Computed values

In the lab, unstrained InS (Pnnm) shows a volume of 23.29 Å³/atom (diffraction). At the PBE+D3(BJ) level, indium(II) sulfide (P-6m2, #187) ((0001) biaxial strain, ε = -1.5%) shows a volume of 25.5 Å³ per atom. At the DFT (PBEsol) level, SrTaP2Cl (Ima2, #46) shows a lattice constant a of 9.753 Å, a lattice constant b of 6.940 Å, a lattice constant c of 6.724 Å, a density of 5.341 g/cm³, a mean distance to the nearest neighbour of 2.500 Å and a shortest distance from Sr to its first shell of neighbours of 2.929 Å. Measurements on unstrained ZrO2 (tetragonal, P42/nmc) find a band gap of 5.8 eV. At the HSE06@PBE level, tetragonal zirconium(IV) oxide ((001) biaxial strain, ε = +1.2%) shows a calculated band gap of 5.81 eV. At the PBE+D4 level, AuInTe2 (P-6m2, #187) (pressure: 1 GPa) shows a density of states within about 0.4 eV of the Fermi level of 0.450 states/eV per atom. According to DFT (PBE), ordered In0.75Al0.25P0.5As0.5 (R3m, #160) (same cell size and shape as Ga3AlP2As2) has a mean electron mass of 0.33 electron masses. According to EAM (force field), CoPd2Ni (P2/m) has a bulk modulus of 173 GPa. At the DFT (PBEsol) level, Co2PtAl (Pmmm) (+0.8% biaxial strain in the (100) plane) shows a longest distance from Co to its first shell of neighbours of 2.697 Å and a strain normal to the (100) plane of -0.502 %. At the DFT (r2SCAN) level, calcium titanium trioxide (R3m, #160) shows a hole mass (harmonic mean over directions) of 1.234 m_e. According to DFT (r2SCAN), AgSn3 (Cmmm) (on the lattice of AgIn3) has a calculated band gap of 0.00 eV. At the r2SCAN+rVV10 level, Pb2BiTaO6 (R-3, #148) shows a calculated band gap of 2.19 eV. According to DFT-LDA, ordered W0.75Mo0.25S2 (P-6m2, #187) (remark: doubtful: it includes the strain energy of another functional's geometry) has an energy of formation of -1.04 eV per atom. At the DFT (PBE) level, Ag3Au3Sn2 (P-6m2, #187) shows a density of states within about 0.2 eV of the Fermi level of 0.265 states/eV per atom.